Simulation summary

## chalcopyrite silver indium diselenide
OFR2 results
remark: doubtful: the gap is so narrow that the bands may be crossed or inverted
calculated smallest direct gap: 0.096 eV
measured: band gap = 1.18 eV

## Hf4Ni4TlInSb2 (I-4)
r2SCAN+rVV10 results
calculated band gap: 0.41 eV

## alpha-zinc phosphide, -3% equibiaxial strain in (001)
DFT-PBEsol results
remark: doubtful: the gap is so narrow that the bands may be crossed or inverted
calculated smallest direct gap: 0.080 eV
measured: unstrained Zn3P2 (P42/nmc): band gap = 1.5 eV (300 K, direct)

## Co-Zn-Ga compound Co4ZnGa3 (P4/mmm)
DFT-PBEsol results
calculated band gap: 0.00 eV

## N2S7 (P-1)
r2SCAN+D3(BJ) results
hole mass (harmonic mean over directions): 1.268 m_e

## Fe-Co-Ni compound Fe3Co4Ni3 (P3m1)
optB86b-vdW results
density of states within about 0.2 eV of the Fermi level: 1.102 states/eV per atom
spin polarisation near the Fermi level: -54.70 %
largest spin moment on one atom: 2.449 μB

## CrPd12 (Im-3)
rVV10 results
remark: not the ground state
net moment: 0.07 μB per atom

## H-phase Ti2AlC, -1% [0001] uniaxial strain
DFT-r2SCAN results
lattice constant a: 3.060 Å
lattice constant c: 13.58 Å
density: 4.064 g/cm³
mean distance to the nearest neighbour: 2.293 Å
shortest distance from Al to its first shell of neighbours: 2.865 Å
longest distance from Al to its first shell of neighbours: 3.060 Å
measured: unstrained Ti2AlC (P63/mmc): a = 3.04, c = 13.6 Å (powder, XRD), density = 4.11 g/cm³

## Mn2HgC (manganese mercury carbide) (R-3m)
DFT-PBEsol results
net moment: 1.06 μB per atom

## LaTaN2O (Fmmm)
MACE-MPA-0 (machine-learned potential) results
energy of formation: -2.04 eV per atom

## Lu2GeTe (I-42d), with the lattice vectors of In2GeTe
vdW-DF2 results
calculated smallest direct gap: 0.355 eV

## Au-Ag-Cd-In compound Au4Ag3CdIn (P-1), P-1 configuration, 67% heteroatomic pairs
PET-OMat-S (machine-learned potential) results
energy relative to the Cm order: -0.567 meV/atom

## Co-Ni-Li compound CoNi12Li3 (P4/mmm)
DFT-HSE06 results
volume: 10.9 Å³ per atom

## Cr (chromium metal) (Im-3m)
optPBE-vdW results
density of states within about 0.2 eV of the Fermi level: 0.732 states/eV per atom
mean Fermi velocity: 5.153 10⁵ m/s

## Hf3Sn3S2Se10 (Cm)
r2SCAN+D3(BJ) results
volume: 25.5 Å³ per atom

## Ti4AuAsN2 (P-6m2)
MS1 results
energy of formation: -1.24 eV per atom

## double perovskite barium ferromolybdate (Fm-3m)
DFT-r2SCAN results
volume: 13.1 Å³ per atom
measured: volume = 13.13 Å³/atom (diffraction)

## stannite-type Cu2HgSnTe4, biaxially strained by +3% in the (100) plane, cell otherwise fixed
optPBE-vdW results
calculated band gap: 0.00 eV

## Li3YSb2 (P-3m1)
DFT-HSE06 results
remark: doubtful: it includes the strain energy of another functional's geometry
energy of formation: -0.97 eV per atom

## ZrNiAl-type GdPdAl
MACE-MPA-0 (machine-learned potential) results
bulk modulus: 80 GPa

## MnCo (Pm-3m)
DFT-r2SCAN results
remark: without LO-TO splitting
top optical phonon: 275 cm⁻¹

## spinel zinc gallate, +1% equibiaxial strain in (001)
rSCAN results
calculated smallest direct gap: 3.259 eV

## LaY2O4 (lanthanum yttrium oxide) (Cmcm), +0.75% equibiaxial strain in (001)
HISS results
volume: 14.8 Å³ per atom

## CsRbCu6Se4 (Cm)
GW (G₀W₀@HSE06) results
calculated band gap: 1.07 eV

## La2Rh2PdGe3 (lanthanum rhodium palladium germanide) (Amm2)
DFT-r2SCAN results
density: 8.339 g/cm³
mean distance to the nearest neighbour: 2.670 Å
lattice constant a: 4.259 Å
lattice constant b: 4.204 Å
lattice constant c: 17.97 Å
mean distance from the Ge site to its first shell of neighbours: 2.500 Å

## WSn2S4Se2 (P3m1)
BEEF-vdW results
calculated band gap: 0.00 eV

## LaLu2O4 (Cmcm)
DFT-HSE06 results
volume: 14.1 Å³ per atom

## Fe2Co3Pt2Ni (Pmm2)
DFT-PBEsol results
density of states within about 0.2 eV of the Fermi level: 0.938 states/eV per atom
spin polarisation near the Fermi level: -60.07 %
largest spin moment on one atom: 2.709 μB

## Cu2GeS3 (copper germanium sulfide) (Imm2)
DFT-HSE06 results
remark: doubtful
calculated band gap: 0.60 eV
measured: Cu2GeS3 (Cc): band gap = 1.59 eV (exciton photoluminescence)

## AuAl (P21/m), +1% uniaxial strain along [001]
PET-OMAD-S (machine-learned potential) results
remark: doubtful: it relaxed to a cell whose proportions differ from the given one's by over 8%
volume: 17.0 Å³ per atom

## Pd-Ni compound PdNi3 (C2/m), FM spin arrangement
DFT-PBEsol results
lattice constant a: 8.363 Å
lattice constant b: 2.574 Å
lattice constant c: 4.377 Å
density: 10.14 g/cm³
mean distance to the nearest neighbour: 2.481 Å
β of the conventional cell: 100.9 °

## ScAgCu2F8 (scandium silver copper fluoride) (I-4)
DFT-r2SCAN results
volume: 12.2 Å³ per atom